Calculated properties

fluorite-type SrCl2 (space group Fm-3m) / r2SCAN / calculated smallest valence-to-conduction band separation at the same k-point: 5.99 eV [expt.: band gap = 7.5 eV (Cl K and L2)]
PbBeO3 (space group R-3c) / HSE06 / calculated smallest valence-to-conduction band separation at the same k-point: 2.18 eV
monoclinic CoSbAs (space group No. 14) / HSE06 / calculated smallest valence-to-conduction band separation at the same k-point: 0.71 eV
triclinic Pd2PtS6 (palladium platinum sulfide) (space group No. 2) / HSE06+D3 / calculated smallest valence-to-conduction band separation at the same k-point: 1.68 eV / theoretical density: 6.09 g/cm^3 / formation energy with respect to competing phases: 33 meV per atom
trigonal LiMnWCl6 (lithium manganese tungsten chloride) (space group No. 149) / r2SCAN+U / calculated smallest valence-to-conduction band separation at the same k-point: 4.32 eV
monoclinic KAsSe2 (space group No. 9) / HSE06 / calculated smallest valence-to-conduction band separation at the same k-point: 2.39 eV
monoclinic Cs5AuSn4 intermetallic (space group No. 4) / HSE06 / calculated smallest valence-to-conduction band separation at the same k-point: 1.18 eV
Ba2AgSb (space group Fm-3m) / HSE06 / calculated smallest valence-to-conduction band separation at the same k-point: 0.90 eV
tetragonal rubidium tetrabromopalladate(II) (space group No. 123) / HSE06 / calculated smallest valence-to-conduction band separation at the same k-point: 2.67 eV
tetragonal manganese monoselenide (space group No. 129) / r2SCAN+rVV10 / calculated smallest valence-to-conduction band separation at the same k-point: 2.21 eV [expt.: MnSe (F-43m): band gap = 3.4 eV (film)]
trigonal MgZr2Br6 (magnesium zirconium bromide) (space group No. 164) / HSE06 / calculated smallest valence-to-conduction band separation at the same k-point: 1.88 eV
cubic MgCuP (magnesium copper phosphide) (space group No. 216) / HSE06 / calculated smallest valence-to-conduction band separation at the same k-point: 1.77 eV
cubic RuCd2H6 (ruthenium cadmium hydride) (space group No. 225) / r2SCANh / calculated smallest valence-to-conduction band separation at the same k-point: 4.05 eV / theoretical density: 6.82 g/cm^3
monoclinic RbNaFe2O4 (rubidium sodium iron oxide) (space group No. 4) / PBE / calculated smallest valence-to-conduction band separation at the same k-point: 1.61 eV
cubic PbMgF6 (lead magnesium fluoride) (space group No. 225) / r2SCAN / calculated smallest valence-to-conduction band separation at the same k-point: 3.78 eV
trigonal BaCoO2 (barium cobalt oxide) (space group No. 152) / r2SCAN+U+rVV10 / calculated smallest valence-to-conduction band separation at the same k-point: 1.82 eV
orthorhombic SnAsPS (space group No. 31) / HSE06 / calculated smallest valence-to-conduction band separation at the same k-point: 0.97 eV
trigonal elemental selenium (space group No. 164) / HSE06 / calculated smallest valence-to-conduction band separation at the same k-point: 0.75 eV [expt.: Se (P3221): smallest direct gap = 1.95 eV (at an unstated temperature)]
monoclinic Sn2Mo3O8 (tin molybdenum oxide) (space group No. 8) / HSE06 / calculated smallest valence-to-conduction band separation at the same k-point: 2.21 eV
rhombohedral KNa2Cu3P2 (potassium sodium copper phosphide) (space group No. 166) / HSEsol / calculated smallest valence-to-conduction band separation at the same k-point: 1.36 eV / theoretical density: 3.61 g/cm^3 / formation energy with respect to competing phases: -28 meV per atom
BaPbF4 (space group P4/mmm) / HSE06 / calculated smallest valence-to-conduction band separation at the same k-point: 6.39 eV
tetragonal Na2LiAlP2 (sodium lithium aluminum phosphide) (space group No. 115) / HSE06 / calculated smallest valence-to-conduction band separation at the same k-point: 2.15 eV
cubic Cs2PoCl6 (space group No. 225) / HSE06 / calculated smallest valence-to-conduction band separation at the same k-point: 4.26 eV
B2P3 (space group Cmc21) / HSE06 / calculated smallest valence-to-conduction band separation at the same k-point: 1.50 eV